Calculated properties

Calculations on InPbSb [P63mc, No. 186] (+3% biaxial strain parallel to (0001)) with PBEsol (remark: doubtful) yield a density of states within about 0.2 eV of the Fermi level of 0.448 states/eV per atom.
In the lab, unstrained GeO2 (P42/mnm) shows a volume of 9.26 Å³/atom (diffraction). With PBEsol, we obtain for alpha-cristobalite GeO2 [P41212] (+1% uniaxial strain along [100]) a volume of 15.0 Å³/atom.
With PBEsol, we obtain for Bi2O2Te [I4/mmm, No. 139] (+0.8% biaxial strain parallel to (100)) a volume of 20.1 Å³/atom.
Calculations on TaMoSi2C4 [P3m1, No. 156] (under 4 GPa) with WC yield a density of states within about 0.2 eV of the Fermi level of 0.393 states/eV per atom.